First-principles data

Crystal, Symmetry, Case, Method, Remark, Result, experiment
Heusler Au₂InY, #225, -, PET-OMat-S (machine-learned potential), -, V/N 21 Å^3/atom, volume = 20.47 Å³/atom (diffraction)
In5PAs4, I-4m2, -, DFT-LDA, -, min. optical phonon freq. at Γ (imag. as negative) 43.59 cm-1, -
Zr2Cu2GaAl, P-6m2, -, MACE-MPA-0 (machine-learned potential), -, min. optical phonon freq. at Γ (imag. as negative) -52.46 cm-1, -
SrPb5Se6, C2/m, at 1.5 GPa, HSE06 hybrid DFT, -, calculated lowest direct bandgap 1.315 eV, -
orthorhombic ordered Sn₀.₁₂₅Si₀.₈₇₅, #38, "ε_[001] = +0.75%, uniaxial", PET-MAD-S 1.6 (machine-learned potential), -, "average lattice thermal conductivity at 300 K 45.37 W m-1 K-1; κl,avg (300 K, no isotope scattering) 50.13 W m-1 K-1", -
HP-clinoenstatite magnesium metasilicate, -, under 2 GPa, DD-PBE0, -, calculated energy gap 8.6 eV, "MgSiO3 (enstatite, Pbca) at ambient pressure: band gap = 8.8 eV (300 K, normal-incidence specular reflectance)"
orthorhombic BiO₂S₂Sb, #63, -, SOGGA, -, calculated energy gap 0.0 eV, -
orthorhombic Ag₂GeSTe₂, #36, under 3 GPa, GAM, -, calculated lowest direct bandgap 0.464 eV, -
trigonal Ga₃Hg₃S₃SeTe₂, #157, -, DFT-LDA, -, V/N 24 Å^3/atom, -
orthorhombic BaIn₂S₂Se₂, #66, -, DFT-LDA, doubtful: it includes the strain energy of another functional's geometry, heat of formation -1.1 eV/atom, -
tetragonal Sc₂VZn, #123, cell parameters taken from Sc₂NbZn, r²SCAN+rVV10, doubtful, mean magnitude of the group velocity on the Fermi surface 2.534 10⁵ m/s, -
RbCdIrBr4Cl2, C2, -, DFT (PBEsol), -, calculated energy gap 1.9 eV, -
Ti5Cu, P4/mmm, -, HSE12s, -, calculated energy gap 0.0 eV, -
orthorhombic ordered In₀.₄Ga₀.₂Al₀.₄N, #44, -, PET-MAD-S 1.6+D3(BJ) (machine-learned potential), -, isotropic shear modulus μ (Hill approximation) 92.08 GPa; VRH Young's modulus 236.2 GPa; Poisson's ratio (Voigt–Reuss–Hill average) 0.282; estimated Vickers hardness (empirical correlation) 13.90 GPa; longitudinal acoustic velocity (polycrystalline average) 7.314 km s⁻¹; transverse sound velocity vt of the polycrystalline aggregate 4.027 km s⁻¹, -
Zr2TiSnS6Se2, Cm, -, HSE06+D3(BJ), doubtful, calculated energy gap 0.4 eV, -
trigonal HfRu₃TaTi, #156, -, r2SCAN meta-GGA, -, room-temperature resistivity 24 μΩ-cm, -
Rb2SBr6, Fm-3m, -, PET-OMat-S (machine-learned potential), -, min. optical phonon freq. at Γ (imag. as negative) 16.27 cm-1, -
In2NP, P3m1, -1.5% biaxial strain in the (0001) plane, r2SCAN meta-GGA, -, strain perpendicular to the (0001) plane 1.058 %, -
rhombohedral DyNaS₂, #166, -, PBEsol+SOC, -, density of states N(E) averaged over approximately EF ± 0.2 eV 1.426 states/eV per atom; maximum spin magnetic moment on a single atom 4.681 μB; maximum absolute m_orb over all atomic sites 2.594 μB, -
trigonal ordered BeHg₀.₅Zn₀.₅Te₂, #156, -, HSE06 hybrid DFT, without LO-TO splitting, top zone-centre optical mode 488 cm-1, -
trigonal Al₃NiRu₂, #164, under 7.5 GPa, r2SCAN meta-GGA, -, V/N 12 Å^3/atom, -
MgCaScIn, F-43m, -, SG4, -, elastic tensor component C44 50.03 GPa; Poisson's ratio (Voigt–Reuss–Hill average) 0.231; longitudinal acoustic velocity (polycrystalline average) 4.847 km s⁻¹; transverse sound velocity vt of the polycrystalline aggregate 2.865 km s⁻¹; Debye characteristic temperature from elastic data 324.4 K, -
Li2GeSe3, Imm2, -, DFT (PBEsol), -, hole effective mass (harmonic mean over directions) 0.904 mₑ, -
orthorhombic indium(I) bromide, #63, -, r2SCAN meta-GGA, -, Γ-point frequency of the computational cell's topmost phonon branch 96.22 cm-1, -